t-HfO2, +2% biaxial strain in the (110) plane by WC (remark: without LO-TO splitting) → ω_max(Γ) 660 cm⁻¹; vs expt.: unstrained HfO2 (P21/c): highest zone-centre phonon 773 cm⁻¹ (Raman scattering)
cubic Zn2Ta2O7 (Fd-3m) by RPBE → theoretical band gap 2.1 eV
Mg3Sn (Pm-3m) by PBEsol → density of electronic states g(E) within roughly 0.2 eV on either side of the Fermi level 0.396 states/eV per atom, arithmetic mean of the Voigt and Reuss shear moduli 25.53 GPa, Hill-averaged Young's modulus 64.66 GPa, elastic stiffness constant C11 83.19 GPa, elastic stiffness constant C12 27.56 GPa, elastic stiffness constant C44 24.11 GPa
awaruite (FeNi3) by MEAM (force field) → volume 11 Å3/atom; vs expt.: volume 11.14 Å³/atom (diffraction)
rhombohedral SnSi11 (R3) by PBEsol (remark: doubtful: the gap is so narrow that the bands may be inverted) → average electron effective mass 0.27 mₑ
LaInO3 (Imma) by SevenNet-0+D3(BJ) (machine-learned potential) → formation energy from the elements -2.6 eV/atom
trigonal Te (P3221), +1.6% uniaxial strain along [11-20] by r2SCAN+D3(BJ)-ATM → theoretical band gap 0.5 eV; vs expt.: unstrained Te (P3121): band gap 0.33 eV (298 K)
orthorhombic InGaAlP3 (Imm2), +3% biaxial strain in the (001) plane by MACE-MPA-0 (machine-learned potential) → volume 23 Å3/atom
cubic PbGe (F-43m), +2.25% biaxial strain in the (110) plane by PET-OMat-S (machine-learned potential) → elastic strain energy 8.353 meV per atom, avg. in-plane stress (+ = tension) 1.747 GPa
α-Ga2O3 (R-3c), +2% uniaxial strain along [0001] by GLLB-SC → average electron effective mass 0.27 mₑ; vs expt.: Ga2O3 (alpha (corundum, rhombohedral), R-3c): electron mass 0.316 m_e (film, along c, infrared ellipsometry)
Sn2Ge5Si5 (P3m1) by r2SCAN → formation energy from the elements 0.1 eV/atom
LuGa3O6 (R3) by PBE (remark: doubtful) → theoretical lowest direct bandgap 2.728 eV
monoclinic In2O3 (C2/m) by PBEsol → volumetric mass density 6.970 g/cm³, average nearest-neighbour interatomic distance 2.090 Å, cell length a 12.12 Å, lattice constant b 3.314 Å, unit-cell parameter c 6.864 Å, β (conventional cell) 106.3 degrees; vs expt.: In2O3 (D5_3, Ia-3): density 7.179 g/cm³
Li2La2Ti3O10 (I4/mmm), at 4 GPa by PBEsol → average electron effective mass 0.58 mₑ
monoclinic CdSn2O3 (C2/m), -2.4% uniaxial strain along [010] by r2SCAN+D3(BJ)-ATM → theoretical lowest direct bandgap 1.998 eV
trigonal HfTa2C3 (P-3m1), -0.5% uniaxial strain along [1-100] by LDA → density of electronic states g(E) within roughly 0.2 eV on either side of the Fermi level 0.277 states/eV per atom
cubic SnP by optB86b-vdW → volume 22 Å3/atom
SnGe (P63/mmc) by RPBE (remark: doubtful: it relaxed to a cell whose proportions differ from the given one's by over 8%) → volume 26 Å3/atom
trigonal YAlN2 (P3m1) by PBE (remark: doubtful) → directionally averaged hole effective mass (harmonic mean) 1.968 mₑ
KLaRuO4 (I4mm), +4.5% biaxial strain in the (001) plane, other dimensions held by PBEsol → electronic DOS g(EF) 0.827 states/eV per atom, elastic strain energy 53.00 meV per atom, avg. in-plane stress (+ = tension) 12.55 GPa
anatase TiO2, +1.5% biaxial strain in the (001) plane by GW (G₀W₀@PBEsol) → theoretical band gap 3.5 eV; vs expt.: unstrained TiO2 (anatase, I41/amd): band gap 3.2 eV (bulk value)
orthorhombic TaNb2P3 (Immm) by PBE → volume 16 Å3/atom
monoclinic TiPdPt2Si3Ge (Pm), -2.25% uniaxial strain along [001] by PBEsol → volume 15 Å3/atom
rock-salt LiCl (Fm-3m), -2% biaxial strain in the (001) plane by PBE+D4 (remark: without LO-TO splitting) → ω_max(Γ) 243 cm⁻¹; vs expt.: LiCl (Fm-3m): highest zone-centre phonon 201 cm⁻¹ (film, far-infrared transmission)
BaSrTiSnO6 (I-4) by PBEsol → volume 13 Å3/atom
monoclinic CuAsCl4 (C2/m) by LDA → volume 21 Å3/atom
Y2Ni3SbCl (R3m) by MACE-MPA-0 (machine-learned potential) → volume 19 Å3/atom
rutile RuO2, +2.4% biaxial strain in the (001) plane by PBEsol → density of electronic states g(E) within roughly 0.2 eV on either side of the Fermi level 0.695 states/eV per atom, elastic strain energy 14.15 meV per atom, avg. in-plane stress (+ = tension) 8.833 GPa
orthorhombic Ag5PS4Cl2 (Amm2), +1.6% biaxial strain in the (010) plane by HSE06@PBE → theoretical lowest direct bandgap 2.811 eV
trigonal Pb4Bi2O9 (P-3m1) by PBE → formation energy from the elements -0.9 eV/atom
trigonal LuYbAl2O6 (P-3m1) by MACE-MPA-0 (machine-learned potential) → bulk modulus 156 GPa
TiWO5 (I4mm) by r2SCAN → volume 17 Å3/atom